Task: estimate the MEAM (force field) result for NiPd (Pm-3m, #221) (remark: without LO-TO splitting).
Answer: highest Γ-point phonon frequency 274 1/cm

Q: What does PBE give for LiBeAs (P4/nmm, #129) (remark: without LO-TO splitting)?
A: The highest Γ-point phonon frequency is 554 1/cm.

Q: What does PBE give for TmPrMn7P4 (Pmn2_1, #31)?
A: The volume per atom is 14.3 Å3/atom.

When unstrained CdS (F-43m) is measured, the volume is 24.81 Å³/atom (diffraction).
Task: estimate the PBEsol result for zinc-blende cadmium sulfide (F-43m, #216) (biaxial ε∥ = -0.75%, (110) plane).
Answer: volume per atom 24.6 Å3/atom

Task: estimate the PBE+U result for Ca4V2O7 (Cmce, #64).
Answer: volume per atom 13.1 Å3/atom

Q: What does PBEsol give for HfVO4 (I-4m2, #119) (AFM stacking of FM (110) layers) (remark: doubtful)?
A: The N(E) within ~0.4 eV of EF is 0.509 states/eV per atom.

Measurements on SiO2 (P42/mnm) at ambient pressure find an optical gap of 8.75 eV (single crystal, 290 K, optical absorption threshold).
Q: What does GW (G₀W₀@PBE) give for stishovite (silica) (P4_2/mnm, #136) (at a pressure of 9 GPa)?
A: The computed minimum direct energy gap is 8.335 eV.

Q: What does r2SCAN give for half-Heusler ScAuSn (F-43m, #216) (+3% [001] uniaxial strain, lateral dimensions fixed) (remark: without LO-TO splitting)?
A: The highest Γ-point phonon frequency is 198 1/cm.

Q: What does PBE+D3 give for a sheet of BiSbTe3 (+1.5% biaxial strain in its plane)?
A: The ionization potential is 4.49 eV.

Q: What does PBE give for PdNiZn2 (P4/mmm, #123) (+1.6% [110] uniaxial strain, lateral dimensions fixed)?
A: The N(E) within ~0.2 eV of EF is 0.414 states/eV per atom, the Fermi velocity averaged over the Fermi surface is 5.849 10⁵ m/s, the strain energy is 2.114 meV atom⁻¹ and the σ_uniaxial (tensile > 0) is 3.538 GPa.

Q: What does vdW-DF-cx give for Pb4ICl7 (Pm, #6)?
A: The ΔHf is -1.34 eV per atom.

Task: estimate the PBE result for a sheet of Pt3S3Te2Se (+1% biaxial strain in its plane) (remark: doubtful).
Answer: electron affinity χ 3.87 eV

Task: estimate the PBE result for Ba3TaTi2O9 (P4/mmm, #123) (uniaxial strain ∥ [110]: -1.5%).
Answer: mean strain normal to the load axis 0.413 %

Task: estimate the PBEsol result for CaCuOS (Pmmm, #47).
Answer: Fermi velocity averaged over the Fermi surface 6.299 10⁵ m/s

Q: What does PBE give for Y3Fe6NiB2 (P6_3/mmc, #194)?
A: The unit-cell edge length a is 5.099 angstrom and the unit-cell edge length c is 14.58 angstrom.

Q: What does r2SCAN give for ZrWMo2N4 (P2/m, #10) (+3% [010] uniaxial strain, lateral dimensions fixed)?
A: The mean NN distance is 2.200 angstrom, the shortest Mo–neighbor distance in the first coordination shell is 2.214 angstrom and the largest Mo–ligand distance in the first coordination shell is 2.256 angstrom.

Q: What does Tersoff (force field) give for Ge5Si9 (Imm2, #44)?
A: The volume per atom is 20.9 Å3/atom.

Q: What does LAK give for Ba2BiTaO6 (Pmm2, #25) (remark: doubtful: it includes the strain energy of another functional's geometry)?
A: The ΔHf is -2.73 eV per atom.

Q: What does PET-MAD-S 1.6 (machine-learned potential) give for β-cobalt aluminide?
A: The volume per atom is 11.2 Å3/atom.

Q: What does GFN1-xTB (tight binding) give for W2Mo2S5Se3 (Pm, #6) (uniaxial strain ∥ [100]: +2.4%)?
A: The computed band gap is 1.20 eV.

Q: What does RPBE give for Hf3ZrO8 (C2/c, #15)?
A: The electron effective mass m* is 0.92 m_e.

Q: What does PET-OMAD-S (machine-learned potential) give for BaHf2W2S6 (P4/mmm, #123)?
A: The volume per atom is 19.6 Å3/atom.

Measurements on unstrained Mo3Ga (Pm-3n) find a volume of 15.06 Å³/atom (65 K, diffraction).
Q: What does PBE give for A15 Mo3Ga (Pm-3n) (-1% biaxial strain in the (001) plane)?
A: The volume per atom is 15.1 Å3/atom.

Q: What does r2SCAN give for InAlPSb (R3m, #160) (under biaxial strain of +2% in the (0001) plane, other dimensions fixed)?
A: The mean NN distance is 2.517 angstrom, the shortest P–neighbor distance in the first coordination shell is 2.372 angstrom and the largest P–ligand distance in the first coordination shell is 2.644 angstrom.

Task: estimate the PET-MAD-S 1.6 (machine-learned potential) result for PbMgSSe (P3m1, #156).
Answer: volume per atom 30.4 Å3/atom

Task: estimate the PBE+U result for EuAu3Ge (P4/nmm).
Answer: volume per atom 22.6 Å3/atom

Q: What does r2SCAN+rVV10 give for lithium calcium germanate (I-42m, #121)?
A: The electron effective mass m* is 0.48 m_e.

In the lab, unstrained MgTe (β, wurtzite, P63mc) shows a static permittivity of 6.1.
Q: What does PBEsol give for wurtzite magnesium telluride (biaxial ε∥ = -2%, (11-20) plane)?
A: The static εr is 7.9.

Task: estimate the PBEsol result for KNaTiO3 (C2/c, #15) (+3% [010] uniaxial strain, lateral dimensions fixed) (remark: doubtful).
Answer: hole conductivity effective mass (directional harmonic mean) 2.422 m_e

Task: estimate the PBEsol result for CuPt-ordered In2PAs (R3m, #160) (biaxial ε∥ = +1%, (0001) plane).
Answer: volume per atom 27.0 Å3/atom

Q: What does r2SCAN give for Pb3Si2C3 (Pm, #6)?
A: The N(E) within ~0.2 eV of EF is 0.276 states/eV per atom.

Q: What does r2SCAN give for HfTa2C3 (I4/mmm, #139)?
A: The N(E) within ~0.2 eV of EF is 0.271 states/eV per atom.